Simulation summary

cubic strontium hafnate
functional: PBE0@PBE
calculated energy band gap: 6.22 eV
expt.: band gap = 6.1 eV (cubic perovskite)

BiSb3Te6, sheet, biaxially strained in plane by +2%
functional: RPBE+D3
calculated E_g (direct): 0.983 eV

Al2PSb (space group P3m1), on the lattice of Al2PAs
functional: optB88-vdW
electronic DOS in a window of about ±0.4 eV centered on the Fermi energy: 0.062 states/eV per atom

ZnGa2PbO6 (space group P-6m2)
functional: PBE+U
remark: doubtful
electronic DOS in a window of about ±0.2 eV centered on the Fermi energy: 0.135 states/eV per atom

Sn7ZnO8 (space group Cm), +1% uniaxial strain along [100]
functional: rev-vdW-DF2
V/N: 17.2 Å^3/atom

scandium diiodide (space group Fm-3m)
functional: DFT (PBEsol)
electronic DOS in a window of about ±0.2 eV centered on the Fermi energy: 1.771 states/eV per atom
⟨v_F⟩: 1.558 10⁵ m/s
isotropically averaged Drude plasma energy: 2.541 eV
orientation-averaged ρλ product: 16.07 10⁻¹⁶ Ω m²

In2GaYN4 (space group Pm), at 6 GPa
functional: optB88-vdW
average electron effective mass: 0.13 m0

lacunar spinel V4AlS8 (space group F-43m)
functional: SevenNet-0 (machine-learned potential)
V/N: 17.6 Å^3/atom

rock-salt MgS (space group Fm-3m), -1.5% uniaxial strain along [001]
functional: GW (G0W0@PBE)
calculated energy band gap: 4.16 eV

FeCoNiAl (space group P4mm), +3% shear strain between [100] and [001]
functional: DFT (PBEsol)
mean nearest-neighbour (NN) spacing: 2.406 Å
shortest Ni nearest-neighbour distance: 2.431 Å
largest Ni–ligand distance in the first coordination shell: 2.867 Å

ordered AlTa0.5Nb0.5O4 (space group C2/m)
functional: MS2
average electron effective mass: 0.89 m0

V6Ni6B (space group Fd-3m)
functional: DFT (PBE)
calculated band gap on the k-point mesh, which may exceed the true gap (0 if below 0.1 eV): 0.00 eV

fcc copper, under 7.5 GPa
functional: DFT-LDA
V/N: 10.7 Å^3/atom
expt.: Cu (Fm-3m) at ambient pressure: volume = 11.81 Å³/atom (diffraction)

Bi2TiAlO6 (space group Amm2), +2% [010] uniaxial strain, lateral dimensions fixed
functional: DFT (PBEsol)
mean nearest-neighbour (NN) spacing: 1.956 Å
shortest O nearest-neighbour distance: 1.870 Å
largest O–ligand distance in the first coordination shell: 2.245 Å

La2Li3Ag (space group R-3m)
functional: DFT (PBEsol)
enthalpy of formation: 0.00 eV atom⁻¹

CsCl-type TiRu, under uniaxial strain of -1.2% in the [110] direction
functional: r2SCAN meta-GGA
V/N: 14.4 Å^3/atom
expt.: unstrained TiRu (Pm-3m): volume = 14.47 Å³/atom (diffraction)